Computed values

When Sn₂Ge₂SSe₃ [R3m] (uniaxial strain ∥ [112̄0]: +1.5%) is calculated with r2SCAN, the volume is 25 Å³/atom.

When LuNi₂B₂C [I4/mmm] is calculated with SCAN, the volume is 10 Å³/atom.

We ran vdW-DF2 on InSb₃SeTe₅ [R3m] and found that its volume is 36 Å³/atom.

When CaZnO₂ [Cmcm] is calculated with vdW-DF3-opt1, the volume is 12 Å³/atom.

We ran SevenNet-l3i5 (machine-learned potential) on Ti₄ZrCu [P4/mmm] (remark: doubtful: it relaxed to a cell whose proportions differ from the given one's by over 8%) and found that its volume is 17 Å³/atom.

We ran GFN1-xTB (tight binding) on CSi₇ [I4̄2m] and found that its volume is 19 Å³/atom.

We ran HSE06 on TaAl [P6₃/mmc] and found that its volume is 17 Å³/atom.

We ran LDA on CsPdO₆I [P312] and found that its volume is 17 Å³/atom.

We ran vdW-DF3-opt1 on AlB₃N₄ [P4̄m2] and found that its volume is 7 Å³/atom.

When MgZn₃S₂Se₂ [R3m] is calculated with HSE06, the volume is 18 Å³/atom.

We ran PBEsol on AgAlO2 [I-42d] and found that its volume is 12 Å³/atom. When AgAlO2 (P63/mmc) is measured, the volume is 11.09 Å³/atom (diffraction).

We ran HSE06 on Li₃Ga [Fm3̄m] (-2.4% (110) biaxial strain) and found that its volume is 15 Å³/atom.

We ran PBEsol on LuAl [Pm3̄m] (uniaxial strain ∥ [001]: +0.8%) and found that its volume is 21 Å³/atom.

We ran vdW-DF2 on HfPt5Al4 [P4/mmm] and found that its volume is 17 Å³/atom.

We ran PET-OMAD-S (machine-learned potential) on CsPSSe₂ [Immm] and found that its volume is 32 Å³/atom.

We ran OFR2 on NbCrMo [Imma] and found that its volume is 15 Å³/atom.

When BeZnSnSiAs₄ [I4̄] is calculated with PBEsol, the volume is 22 Å³/atom.

We ran PBEsol on Cs2Cu2Cl2IBr [Amm2] (+1.5% uniaxial strain along [001]) and found that its volume is 31 Å³/atom.

When Hf2Ge [I4/mcm] (+1.5% uniaxial strain along [100]) is calculated with r2SCAN+SOC, the volume is 19 Å³/atom.

When LaFBr₂ [P6₃/mmc] (uniaxial strain ∥ [112̄0]: -0.75%) is calculated with r2SCAN+rVV10, the volume is 27 Å³/atom.

When HgTe [C222] is calculated with r2SCAN, the volume is 32 Å³/atom. Experimentally, HgTe (F-43m) has a volume of 33.70 Å³/atom (diffraction).

We ran EAM (force field) on TaW₄ [I4/m] and found that its volume is 16 Å³/atom.

When CsAuCdSe₂ [Cmme] is calculated with r2SCAN, the volume is 31 Å³/atom.

When CsCl-type RhIn [Pm-3m] (-0.8% biaxial strain in the (110) plane) is calculated with r2SCAN, the volume is 16 Å³/atom. When unstrained RhIn (Pm-3m) is measured, the volume is 16.32 Å³/atom (diffraction).

We ran r2SCAN+D3(BJ)-ATM on CdHgO2 [P63/mmc] and found that its volume is 16 Å³/atom. In experiments on CdHgO2 (C2/m), the volume is 15.04 Å³/atom (diffraction).

We ran r2SCAN on ScGaAl₂N₄ [Pmm2] and found that its volume is 12 Å³/atom.

When TaMoCo₄ [F4̄3m] is calculated with HSE06 (remark: doubtful: a missing or small moment may come from starting with too little spin, or none), the volume is 12 Å³/atom.

We ran PET-OMAD-S (machine-learned potential) on Ca₃AlN₃ [P4/mmm] (uniaxial strain ∥ [001]: -1%) and found that its volume is 16 Å³/atom.

We ran LDA on Pb₃S₂Se [Immm] and found that its volume is 25 Å³/atom.

When CaY2SnO6 [R3] is calculated with r2SCAN+D3(BJ), the volume is 14 Å³/atom.

We ran HSE06 on RhPt [P4/mmm] and found that its volume is 14 Å³/atom.

We ran SevenNet-0 (machine-learned potential) on C40 TaSi2 [P6222] (at 10 GPa) and found that its volume is 14 Å³/atom. In experiments on TaSi2 (P6422) at ambient pressure, the volume is 14.47 Å³/atom (diffraction).